Computed values

DFT-PBEsol predicts that the (11-20) surface of AlH3 in R-3c (8.8 Å film) has a film thickness t from the outermost nuclear positions of 8.704 Å and a shortest interatomic distance of 1.603 Å.

revPBE predicts that a neutral vacant Nb site (6-fold site) in monoclinic Ta4Nb2CN5 in Pm (24-atom cell, μi = μi(pure element)) (remark: doubtful: it includes the strain energy of another functional's geometry) has a formation energy of 5.82 eV.

DFT-r2SCAN predicts that Al-site Ge (site 2 of 4) in monoclinic InGaAl2N4 in Cm (1/8 substitution) has a lattice parameter a of 11.97 Å, a b-axis lattice constant of 3.227 Å, a lattice parameter c of 11.29 Å, a mean distance between the dopant and its 4 nearest neighbours of 1.911 Å and a relative change in volume per atom of 1.450 %.

PET-OMat-S+D3(BJ) (machine-learned potential) gives a neutral Ga vacancy (site 2 of 2) in GaAlN2 in P3m1 (32-atom cell, from the pure elements) a formation energy of 7.32 eV.

In the lab, bulk Bi2Te2Se (kawazulite, rhombohedral tetradymite-type, R-3m) shows a band gap of 0.3 eV (single crystal, 295 K, infrared reflectance with Kramers-Kronig analysis). PBE+D3(BJ) gives a sheet of Bi2Te2Se in R-3m (2 layers) a calculated VBM–CBM gap of 0.49 eV.

DFT-PBEsol gives a neutral vacant F site (site 3 of 3) in orthorhombic RbKAl2F8 in Cmmm (24-atom cell, μi = μi(pure element)) a formation energy of 6.54 eV.

DFT-r2SCAN predicts that Sb substituting for S in HgS in P3221 (1 in 12) has a net spin magnetic moment per cell of 1 μ_B and a largest single-site spin moment (m_max) of 0.273 μ_B.

PBE+D4 gives Te-site P (next to 3 Sb) in rhombohedral BiSbTe3 in R-3m (P doping level: 16.7%) a calculated gap between the highest occupied and lowest unoccupied levels of 0.000 eV.

DFT (LDA) gives Fe substituting for Ni in TiNiCuZn in P4mm (12.5% Fe) a N(E) within ~0.4 eV of EF of 0.763 states/eV per atom.

DFT-r2SCAN gives the (010) facet of monoclinic In2GaSb2As in Cm (t_film = 9.0 Å) an E_vac − E_CBM of 3.85 eV.

optB88-vdW gives the (100) facet of orthorhombic RuVO4 in Cmmm (t_film = 13.0 Å) a N(E) within ~0.2 eV of EF of 0.547 states/eV per atom.

DFT-HSE06 predicts that the (0001) surface of hexagonal-diamond Ge in P63/mmc (10.0 Å film, hydrogen-capped) has a calculated VBM–CBM gap of 0.76 eV.

DFT (LDA) predicts that orthorhombic CoNiSi2 in Pmm2 (remark: doubtful: it includes the strain energy of another functional's geometry) has a heat of formation of -0.46 eV per atom.

DFT-PBEsol gives the (100) facet of tetragonal PtPdSi in I-4m2 (t_film = 8.0 Å) (remark: doubtful) a surface energy γ of 1.53 J m⁻².

Stillinger-Weber (force field) gives cubic Zn4TeS3 in P-43m an atomic volume of 22.1 Å3/atom.

AM05 gives the (110) surface of alpha-Sn in Fd-3m (11.8 Å film, hydrogen-capped) an ionisation energy of 4.38 eV.